Simulation summary

crystal & symmetry & system & functional & remark & volume [Å³ per atom] & experiment \\
\hline
Mg2Cd3SSe4 & R3m & -0.75% biaxial strain parallel to (0001) & GGA-PBEsol & - & 26 & - \\
CaScTaCu2 & I-4m2 & - & WC & doubtful: it relaxed to a cell whose proportions differ from the given one's by over 8% & 20 & - \\
Mg2Ti3Ag & P4/mmm & - & PET-OMat-S (machine-learned potential) & - & 18 & - \\
CaMgAg & I4mm & - & HSE & - & 25 & - \\
Ta4W5 & P-3m1 & - & r²SCAN & - & 17 & - \\
CdGa2Se2Te2 & C2 & - & SCAN+rVV10 & - & 29 & - \\
Mg3ScAg4 & P4/mmm & - & HSE & - & 19 & - \\
In2BiSbSe4 & P2/m & +1.6% biaxial strain parallel to (001) & PET-OMAD-S (machine-learned potential) & - & 27 & - \\
LT-TiPtGe & - & - & r²SCAN0 & - & 17 & - \\
TiGaAl2 & I4/mmm & - & HSE & - & 16 & - \\
titanium (Ti) & P6/mmm & uniaxial strain ε = -1.2% along [1-100] & SG4 & - & 16 & unstrained Ti (P63/mmc): volume = 17.66 Å³/atom (diffraction) \\
ZrSn & Cmcm & - & GGA-PBEsol & - & 22 & - \\
Si7C & P-4m2 & at a pressure of 5 GPa & Tersoff (force field) & - & 16 & - \\
WNbC2 & P31m & - & PET-OMat-S (machine-learned potential) & - & 12 & - \\
TiVB4 & P6/mmm & superlattice period 1 + 1 & r²SCAN+rVV10 & - & 8 & - \\
C40 titanium disilicide & - & - & r²SCAN & - & 14 & TiSi2 (Fddd): volume = 14.14 Å³/atom (diffraction) \\